| Crystal | Symmetry | System | Functional | Remark | Heat of formation [eV per atom] | lab value |
|---|---|---|---|---|---|---|
| ZnCd3Hg2S6 | P1 | - | DFT-PBEsol | - | -0.5 | - |
| Pt$_2$NiPd$_5$Ge$_4$Si$_4$ | I4mm | - | PET-OMat-S (machine-learned potential) | - | -0.4 | - |
| CrPd$_2$Au$_6$ | C2/m | - | TM | not the ground state; doubtful: it includes the strain energy of another functional's geometry | 0.0 | - |
| NbRuNiAl | I$\bar{4}$m2 | - | r2SCAN+rVV10 | - | -0.5 | - |
| Pd$_3$PtCu$_4$ | Im$\bar{3}$m | - | DFT-HSE06 | doubtful: it includes the strain energy of another functional's geometry | -0.2 | - |
| Bi$_2$WO$_6$ | Aea2 | - | DFT-PBEsol | - | -1.8 | Bi2WO6 (Pca21): formation enthalpy -1441 kJ/mol (oxide-melt solution calorimetry) |
| Sn$_2$TeS$_6$ | P$\bar{3}$1m | freestanding sheet, thickness 1 layer | rev-vdW-DF2 | doubtful: it includes the strain energy of another functional's geometry | -0.3 | - |
| V$_4$Mn$_3$Mo | Im$\bar{3}$m | - | rMS-RPBEl | doubtful: it includes the strain energy of another functional's geometry | -0.2 | - |
| Ag3Sn | Cmcm | - | PET-OMat-S (machine-learned potential) | - | 0.0 | Ag3Sn (ε, Pmmn): formation enthalpy -16.7 kJ/mol (298 K, nominal composition Ag0.744Sn0.256, tin solution calorimetry) |
| Mg2Ge2PSb2As | C2 | - | DFT-r2SCAN | - | -0.2 | - |
| ordered Sn$_{0.25}$Ge$_{0.75}$ | Cmcm | - | optB88-vdW | - | 0.0 | - |
| ScRuNiSi$_2$ | I$\bar{4}$m2 | - | optPBE-vdW | doubtful: it includes the strain energy of another functional's geometry | -0.7 | - |